Relaxed structures from a DFT study of Sr on Ti's site in BaTiO3 (R3m)

They can include metastable forms and reference structures, such as a clean host or a free molecule. Learned potentials proposed many of the starting structures, and made any amorphous part.

A periodic cell (Ba12O36SrTi11), relaxed in r2SCAN with forces of up to 0.25 eV/Å left:
60
Lattice="-5.6797 6.5584 -4.6628 2.8399 8.198 4.6628 5.6797 6.5584 -4.6628" pbc="T T T"
Ba 0.006 13.144 -9.271
O 1.567 12.144 -7.095
O -2.84 9.788 -6.954
O 2.848 9.748 -6.928
Ba 0.002 9.938 -6.928
Ti 2.931 8.246 -5.791
Ti -2.964 8.274 -5.84
Sr 0.164 13.218 -5.653
O 2.378 13.827 -4.779
O 4.254 9.005 -4.654
O -4.212 9.091 -4.662
O -2.812 6.523 -4.635
Ba -0.001 6.546 -4.616
O 2.804 6.523 -4.617
O -1.369 8.984 -4.624
Ba 2.876 11.317 -4.61
Ba -2.802 11.506 -4.636
O 3.869 13.906 -4.638
O 1.426 8.953 -4.549
O 2.771 16.448 -4.502
O 0.029 11.311 -4.391
Ti 0.036 9.741 -3.492
Ti 5.695 9.936 -3.408
Ti 2.825 15.033 -3.271
Ba -2.791 8.271 -2.459
O 4.127 5.671 -2.369
O 5.711 8.412 -2.444
Ba -0.013 3.283 -2.332
O -1.378 5.724 -2.308
O 1.392 5.742 -2.283
Ba 2.875 8.202 -2.271
O 4.27 10.693 -2.326
O 7.091 10.723 -2.307
Ba 5.637 13.142 -2.289
O 1.334 15.527 -2.338
O 4.236 15.592 -2.254
O -0.033 8.151 -2.202
O -1.497 10.633 -2.218
O 1.452 10.595 -2.217
O -2.887 13.096 -2.201
Ba -0.063 13.097 -2.246
O 2.783 13.122 -2.218
Ti 0.062 6.45 -1.271
Ti -2.819 11.528 -1.18
Ti 2.769 11.562 -1.169
O -0.026 4.989 0.01
Ba -0.029 9.861 0.017
Ba 5.597 9.937 0.033
O 1.429 12.243 0.023
O 4.225 12.247 0.035
O -1.398 12.282 -0.001
O 7.05 12.297 0.04
O 1.302 7.403 0.105
O 2.79 9.812 0.11
O 4.097 7.469 0.256
Ti -0.003 13.164 1.131
Ti 5.746 13.155 1.117
Ti 2.728 8.246 1.152
O 1.366 8.997 2.447
O 4.226 9.064 2.467

A periodic cell (Ba26O78SrTi25), relaxed in r2SCAN:
130
Lattice="-2.8399 11.4772 -4.6628 -8.5196 -1.6396 -9.3255 -5.6797 6.5584 9.3255" pbc="T T T"
O -9.756 8.868 -11.779
O -9.942 4.088 -11.608
Sr -11.203 9.917 -10.371
O -8.977 10.528 -9.446
O -8.529 3.319 -9.309
Ba -8.479 7.988 -9.328
O -7.488 10.604 -9.309
O -9.976 5.693 -9.249
O -11.365 8.039 -9.063
O -12.883 10.784 -9.055
Ti -8.431 1.668 -8.229
Ti -11.352 6.461 -8.189
Ti -8.523 11.744 -7.944
O -8.531 0.265 -7.076
O -7.085 2.533 -6.966
Ba -8.523 4.932 -6.995
Ba -5.714 9.826 -6.974
O -10.021 12.229 -7.007
O -10.004 2.536 -6.936
O -11.41 4.893 -6.877
O -5.675 4.924 -6.914
O -9.925 7.347 -6.873
O -7.131 7.396 -6.941
Ba -11.417 9.781 -6.892
O -8.567 9.842 -6.878
O -12.814 12.343 -6.875
Ti -11.381 3.252 -5.92
Ti -5.676 3.324 -5.896
Ti -8.503 8.24 -5.904
Ti -11.488 13.163 -5.853
Ba -8.578 1.761 -4.664
Ba -11.38 6.547 -4.673
Ba -5.7 6.588 -4.671
Ba -14.23 11.465 -4.66
O -15.578 13.911 -4.673
O -9.931 4.107 -4.578
O -7.131 4.123 -4.601
O -4.274 4.121 -4.597
O -8.525 6.522 -4.578
O -12.776 9.018 -4.593
O -9.987 9.015 -4.577
O -7.144 8.994 -4.622
O -4.295 9.015 -4.635
O -11.355 11.426 -4.598
Ba -8.527 11.458 -4.607
O -5.716 11.462 -4.632
O -12.704 13.905 -4.627
O -9.881 13.915 -4.609
O -5.728 1.679 -4.532
Ti -2.853 4.932 -3.583
Ti -8.53 4.966 -3.584
Ti -11.369 9.823 -3.57
Ti -5.635 9.884 -3.571
Ti -14.231 14.76 -3.596
Ba -11.401 3.311 -2.355
Ba -14.194 8.195 -2.357
Ba -8.513 8.209 -2.355
O -4.402 10.583 -2.389
O -4.265 0.836 -2.274
O -8.511 3.228 -2.26
O -2.878 3.246 -2.265
Ba -5.698 3.378 -2.312
O -12.77 5.763 -2.261
O -9.95 5.751 -2.291
O -4.289 5.753 -2.253
O -5.699 8.149 -2.257
O -11.347 8.168 -2.278
Ba -2.832 8.202 -2.343
O -12.793 10.624 -2.275
O -7.159 10.671 -2.264
O -14.163 13.022 -2.293
Ba -11.364 13.072 -2.35
Ba -5.658 13.122 -2.324
O -12.703 15.551 -2.307
O -7.09 5.747 -2.248
O -9.93 10.672 -2.247
O -8.52 13.092 -2.25
Ti -11.359 6.556 -1.29
Ti -14.204 11.402 -1.26
Ti -2.738 1.708 -1.172
Ti -5.663 6.59 -1.249
Ti -8.507 11.489 -1.248
O -1.435 2.485 -0.005
Ba -14.183 4.926 0.002
O -11.312 4.894 -0.001
Ba -8.511 4.926 -0.046
Ba -2.841 4.918 -0.008
O -12.779 7.432 0.01
O -9.891 7.407 0.047
Ba -11.341 9.854 -0.021
Ba -5.66 9.853 -0.003
Ba -8.541 14.756 -0.005
O -4.263 2.453 0.078
O -5.686 4.867 0.085
O -4.272 7.345 0.081
O -7.115 7.399 0.085
O -8.51 9.822 0.085
O -12.727 12.282 0.073
O -9.965 12.32 0.08
O -7.111 12.317 0.072
O -11.38 14.754 0.056
O -5.731 14.78 0.084
Ti -5.661 3.252 1.048
Ti -8.489 8.217 1.064
Ti -11.343 13.111 1.088
Ti -5.765 13.17 1.131
Ba -11.287 6.617 2.183
Ba -5.696 6.551 2.321
Ba -8.534 11.485 2.329
O -7.1 4.089 2.384
O -4.255 4.1 2.411
O -8.539 6.508 2.423
O -9.989 9.038 2.423
O -7.125 9.015 2.41
O -5.738 11.438 2.447
O -7.168 13.949 2.407
O -9.941 13.953 2.39
O -8.559 16.384 2.409
O -4.349 8.998 2.456
Ti -8.472 4.829 3.32
Ti -5.715 9.826 3.415
Ti -8.549 14.786 3.417
Ba -8.545 8.223 4.648
O -4.371 5.76 4.746
O -8.546 13.092 4.748
O -7.204 5.756 4.76
O -5.749 8.167 4.757
O -7.168 10.652 4.751
Ti -5.746 6.556 5.731
O -7.144 7.386 7.078

A periodic cell (Ba12O36SrTi11), relaxed in HSE06 with forces of up to 0.14 eV/Å left:
60
Lattice="-5.6797 6.5584 -4.6628 2.8399 8.198 4.6628 5.6797 6.5584 -4.6628" pbc="T T T"
O 1.601 12.131 -7.087
O 2.851 9.722 -6.91
O -2.835 9.764 -6.931
Ba 0.002 9.95 -6.948
Ti -2.979 8.282 -5.86
Ti 2.953 8.252 -5.824
Sr 0.13 13.192 -5.686
O 4.253 9.009 -4.651
O 2.324 13.843 -4.746
O -2.807 6.513 -4.622
Ba 0 6.539 -4.63
O 2.803 6.513 -4.618
Ba 5.683 6.59 -4.633
O -1.352 8.986 -4.591
O -4.21 9.089 -4.646
Ba 2.9 11.323 -4.625
Ba -2.824 11.485 -4.644
O 3.774 13.907 -4.629
O 1.423 8.957 -4.536
O 2.774 16.464 -4.471
O 0.034 11.306 -4.369
Ti 0.045 9.729 -3.529
Ti 5.693 9.92 -3.415
Ti 2.82 15.077 -3.279
O 4.106 5.653 -2.38
Ba -2.773 8.261 -2.447
O 5.711 8.433 -2.438
O -1.345 5.72 -2.31
O 1.392 5.743 -2.28
Ba 2.861 8.22 -2.297
O 4.268 10.698 -2.327
O 7.095 10.725 -2.301
Ba 5.637 13.127 -2.301
O 1.34 15.524 -2.325
O 4.236 15.584 -2.258
O -0.03 8.148 -2.178
O -1.515 10.641 -2.193
O 1.474 10.603 -2.197
O -2.879 13.085 -2.185
Ba -0.062 13.089 -2.23
O 2.786 13.103 -2.188
O -1.44 15.628 -2.169
Ti 0.071 6.433 -1.306
Ti -2.827 11.532 -1.221
Ti 2.767 11.575 -1.19
O -0.024 5.002 0.015
Ba -0.005 9.881 -0.006
Ba 5.581 9.976 0.022
O 1.432 12.24 0.036
O -1.385 12.293 0.008
O 7.044 12.298 0.043
O 1.323 7.408 0.12
O 2.797 9.793 0.131
O 4.237 12.246 0.052
O 4.105 7.467 0.283
Ti 2.72 8.241 1.116
Ti -0.02 13.177 1.093
Ti 5.755 13.168 1.073
Ba 2.828 11.479 2.311
O 1.368 8.994 2.462

A periodic cell (Ba12O36SrTi11), relaxed in DD-RSH-CAM with forces of up to 0.16 eV/Å left:
60
Lattice="-5.6797 6.5584 -4.6628 2.8399 8.198 4.6628 5.6797 6.5584 -4.6628" pbc="T T T"
O 1.629 12.136 -7.084
O 2.852 9.714 -6.905
O -2.834 9.756 -6.925
Ba 0.003 9.957 -6.945
Ti -2.974 8.283 -5.855
Ti 2.955 8.251 -5.824
Sr 0.106 13.176 -5.717
O 4.245 9.01 -4.658
O 2.267 13.862 -4.71
O -2.801 6.509 -4.621
Ba 0.001 6.544 -4.636
O 2.803 6.507 -4.625
Ba 5.683 6.596 -4.636
O -1.348 8.989 -4.569
O -4.203 9.088 -4.647
Ba 2.898 11.336 -4.633
Ba -2.814 11.478 -4.638
O 3.71 13.914 -4.621
O 1.423 8.956 -4.533
O 2.774 16.478 -4.461
O 0.036 11.295 -4.367
Ti 0.053 9.726 -3.527
Ti 5.695 9.922 -3.411
Ti 2.817 15.093 -3.277
O 4.1 5.642 -2.401
Ba -2.774 8.251 -2.434
O 5.713 8.443 -2.445
O -1.329 5.722 -2.317
O 1.402 5.74 -2.292
Ba 2.864 8.229 -2.3
O 4.281 10.699 -2.34
O 7.091 10.724 -2.306
Ba 5.639 13.128 -2.301
O 1.351 15.536 -2.308
O 4.238 15.583 -2.263
O -0.024 8.143 -2.177
O -1.525 10.646 -2.177
O 1.479 10.603 -2.198
O -2.881 13.085 -2.18
Ba -0.063 13.089 -2.234
O 2.791 13.09 -2.172
O -1.427 15.628 -2.162
Ti 0.089 6.421 -1.322
Ti -2.837 11.534 -1.219
Ti 2.768 11.575 -1.184
O -0.02 5.017 0
Ba 0 9.883 -0.009
Ba 5.575 9.974 0.03
O 1.437 12.234 0.031
O 4.237 12.239 0.048
O -1.385 12.3 0.011
O 7.038 12.295 0.036
O 1.335 7.402 0.114
O 2.798 9.784 0.137
O 4.104 7.471 0.288
Ti 2.716 8.233 1.114
Ti -0.019 13.175 1.081
Ti 5.75 13.169 1.065
Ba 2.829 11.471 2.311
O 1.369 8.994 2.458

A periodic cell (Ba12O36SrTi11, charge -1, net moment 1 μB), relaxed in HSE06:
60
Lattice="-5.6797 6.5584 -4.6628 2.8399 8.198 4.6628 5.6797 6.5584 -4.6628" pbc="T T T"
O 1.627 12.204 -7.071
O -2.866 9.749 -6.874
O 2.855 9.76 -6.939
Sr -0.019 13.186 -5.831
O 4.287 9.06 -4.673
O -2.782 6.506 -4.615
O 1.434 8.976 -4.571
Ba 2.831 11.477 -4.649
O 4.266 13.977 -4.569
O 2.879 16.403 -4.556
O 1.382 18.805 -4.621
O -4.276 9.003 -4.546
O -1.397 8.99 -4.528
O 0.029 11.295 -4.454
O 1.581 14.027 -4.403
Ti 5.681 9.837 -3.684
Ti 2.932 14.815 -3.568
Ti -0.015 9.776 -3.533
O 4.051 5.588 -2.416
Ba 2.769 8.197 -2.355
O 1.356 5.752 -2.265
Ba -2.786 8.212 -2.34
O 5.432 8.657 -2.274
O -4.158 10.704 -2.293
O 4.31 10.66 -2.326
Ba -0.011 13.11 -2.314
Ba 5.687 13.112 -2.331
Ba 2.824 18.04 -2.342
O -1.358 5.738 -2.25
O -0.01 8.149 -2.222
O -1.427 10.639 -2.235
O 1.484 10.614 -2.205
O 2.93 12.995 -2.224
O -2.86 13.093 -2.17
O -1.396 15.597 -2.17
O 1.43 15.617 -2.206
O 4.287 15.599 -2.226
Ti -0.008 6.51 -1.259
Ti -2.859 11.472 -1.273
Ti 0.016 16.368 -1.256
Ti 5.662 16.433 -1.255
Ti 2.738 11.528 -1.103
Ba 2.832 4.911 -0.02
Ba -0.008 9.836 -0.016
O -1.349 12.299 0.042
O 1.471 12.265 0.034
Ba 2.856 14.747 -0.007
O 5.659 14.692 0.032
O 0.005 4.953 0.051
O 1.419 7.399 0.103
O 2.836 9.809 0.095
Ba 5.683 9.893 0.064
O 4.243 12.22 0.072
O 4.101 7.422 0.304
Ti 5.706 13.141 1.049
Ti 2.745 8.223 1.11
Ti -0.064 13.152 1.081
Ba 2.853 11.473 2.307
O 1.386 9.015 2.448
Ba 2.82 8.173 4.605

A periodic cell (Ba12O36SrTi11, charge -1, net moment 1 μB), relaxed in DD-RSH-CAM with forces of up to 0.13 eV/Å left:
60
Lattice="-5.6797 6.5584 -4.6628 2.8399 8.198 4.6628 5.6797 6.5584 -4.6628" pbc="T T T"
O 1.631 12.192 -7.074
O -2.855 9.738 -6.885
O 2.851 9.75 -6.932
Sr -0.019 13.175 -5.83
O 4.288 9.063 -4.67
Ba 2.826 11.477 -4.658
O -2.789 6.504 -4.615
O -4.266 9.02 -4.576
O 1.436 8.972 -4.565
O 4.263 13.983 -4.564
Ba 0.01 16.44 -4.612
O 2.878 16.401 -4.552
O -1.391 8.987 -4.525
O 0.03 11.281 -4.442
O 1.59 14.03 -4.403
Ti 5.696 9.812 -3.684
Ti 2.931 14.821 -3.566
Ti -0.018 9.769 -3.527
O 4.043 5.584 -2.425
Ba 2.774 8.184 -2.358
O 1.351 5.754 -2.253
Ba -2.795 8.211 -2.344
O 5.482 8.633 -2.318
O -4.155 10.71 -2.289
O 4.29 10.703 -2.333
Ba -0.014 13.112 -2.322
Ba 5.695 13.127 -2.334
Ba 2.823 18.039 -2.341
O -1.357 5.745 -2.245
O -0.008 8.146 -2.219
O -1.433 10.635 -2.233
O 1.484 10.616 -2.188
O 2.931 12.981 -2.214
O -2.853 13.087 -2.173
O -1.388 15.599 -2.173
O 1.428 15.615 -2.205
O 4.29 15.599 -2.227
Ti -0.012 6.507 -1.252
Ti -2.857 11.473 -1.275
Ti 0.016 16.37 -1.26
Ti 5.666 16.432 -1.255
Ti 2.72 11.534 -1.085
Ba 2.831 4.913 -0.023
Ba -0.012 9.835 -0.017
O 7.058 12.247 0.035
O -1.348 12.301 0.04
O 1.461 12.273 0.045
O 5.657 14.683 0.032
Ba 2.858 14.751 -0.003
O 0 4.956 0.055
O 1.425 7.41 0.109
O 2.838 9.815 0.094
O 4.241 12.22 0.078
O 4.096 7.44 0.293
Ti 5.708 13.133 1.044
Ti 2.748 8.229 1.109
Ti -0.067 13.156 1.074
Ba 2.854 11.476 2.311
O 1.388 9.017 2.448
Ba 2.821 8.173 4.607
